DFT results

When acetonitrile [P21/c] (pressurized to 3 GPa) is calculated with r2SCAN+D3(BJ), the volume per atom is 8 Å³ per atom. Experimentally, C2H3N (P21/c) at ambient pressure has a volume of 9.72 Å³/atom (293 K, diffraction).

We ran PET-MAD-S 1.6 (machine-learned potential) on Ga4B3P7 [Imm2] and found that its volume per atom is 16 Å³ per atom.

When A15 Ti3Ir is calculated with HSEsol, the volume per atom is 15 Å³ per atom. When it is measured, the volume is 15.71 Å³/atom (diffraction).

When the Fe-Pd-Ni compound FePd2Ni [P2/m] (pressurized to 4 GPa) is calculated with EAM (force field), the volume per atom is 13 Å³ per atom.

When La4N2O3 [C2/m] (+1.6% biaxial strain in the (001) plane) is calculated with DFT (PBEsol), the volume per atom is 19 Å³ per atom.

When the V-Re compound V3Re4 [R-3] is calculated with DFT (PBEsol), the volume per atom is 14 Å³ per atom.

We ran PET-MAD-S 1.6+D3(BJ) (machine-learned potential) on C12H4I4O2S4 [P-1] (pressurized to 4.5 GPa) and found that its volume per atom is 14 Å³ per atom. In experiments on C12H4I4O2S4 (P-1) at ambient pressure, the volume is 17.76 Å³/atom (300 K, diffraction).

When the Y-Fe-Ag compound Y5FeAg4 [P4/mmm] is calculated with DFT (PBEsol), the volume per atom is 22 Å³ per atom.

When Ag3P11 (silver phosphide) [Cm] (under biaxial strain of -2% in the (100) plane) is calculated with PET-OMat-S (machine-learned potential), the volume per atom is 20 Å³ per atom. When unstrained Ag3P11 (Cm) is measured, the volume is 20.31 Å³/atom (diffraction).

We ran DFT (PBEsol) on Hg2Sn2STe3 [Pmmm] and found that its volume per atom is 27 Å³ per atom.

We ran DFT (PBEsol) on the Zr-Mn-Cd compound ZrMn2Cd3 [P4/mmm] and found that its volume per atom is 18 Å³ per atom.

When the Ni-Pd-Au-In compound NiPdAu2In [P3m1] is calculated with DFT (PBEsol), the volume per atom is 17 Å³ per atom.

We ran DFT (r2SCAN) on InGeP [Cm] and found that its volume per atom is 21 Å³ per atom.

When tantalum monoxide [P4/nmm] is calculated with OFR2, the volume per atom is 11 Å³ per atom. As measured, TaO (Fm-3m) has a volume of 10.50 Å³/atom (diffraction).

We ran rev-vdW-DF2 on ZrMo2Se4Te2 [P3m1] and found that its volume per atom is 23 Å³ per atom.

We ran DFT (r2SCAN) on Mn2Co4GeSb [P4/mmm] and found that its volume per atom is 12 Å³ per atom.